Calculated properties

1. WMoTe₄ (Pmmn), uniaxially strained by -0.75% along [001]: HSE06@PBE calculated minimum direct band gap 1.287 eV
2. GeBi₄Te₇ (P3̄m1), (0001) biaxial strain, ε = -1.5%: HSE03 calculated minimum direct band gap 0.746 eV [experiment: unstrained GeBi4Te7 (P-3m1): band gap 0.21 eV (powder, temperature dependence of resistivity in the intrinsic region)]
3. RbNaLi2O2 (Pmn21), +1.2% uniaxial strain along [001]: PBE0@PBE calculated minimum direct band gap 3.800 eV
4. ZrPtSe₂Te₂, atomically thin sheet: HSE06@PBE calculated minimum direct band gap 1.048 eV
5. InAl3As4 (P-4m2), on the lattice of GaAl3As4: GW (G₀W₀@PBE) calculated minimum direct band gap 1.881 eV
6. Pb2ZrTiO6 (P4mm): HSE calculated minimum direct band gap 3.954 eV
7. rock salt thallium bromide, constrained to the TlCl lattice: AM05 calculated minimum direct band gap 1.692 eV [experiment: unstrained TlBr (CsCl structure, Pm-3m): smallest direct gap 3.02 eV (4.2 K, X6+ to X6-)]
8. boron nitride (Fmm2): GW (G₀W₀@PBE) calculated minimum direct band gap 6.230 eV [experiment: BN (hexagonal (layered), P63/mmc): smallest direct gap 6.42 eV (film, 300 K, photocurrent excitation spectroscopy)]
9. boron antimonide, atomically thin sheet, +1.2% in-plane biaxial strain: HSE calculated minimum direct band gap 0.600 eV
10. In₂GaP₃ (P3m1): r²SCAN calculated minimum direct band gap 0.987 eV
11. Al2PSb (R3m), -2% biaxial strain in the (0001) plane: HSE06@PBE calculated minimum direct band gap 1.126 eV
12. PbSnSTe (R3m): HSE06@PBE calculated minimum direct band gap 0.193 eV
13. In₂GaAlSe₆ (Cm): HSE06@PBE calculated minimum direct band gap 1.219 eV
14. Ba2ZrTiO6 (Fm-3m): GGA-PBEsol calculated minimum direct band gap 2.268 eV
15. titanium dioxide-II (Pbcn), (010) biaxial strain, ε = -1.2%: GGA-PBEsol calculated minimum direct band gap 2.691 eV [experiment: unstrained TiO2 (anatase, I41/amd): smallest direct gap 3.5 eV]
16. ilmenite-type calcium stannate, at 3 GPa: GGA-PBEsol calculated minimum direct band gap 3.558 eV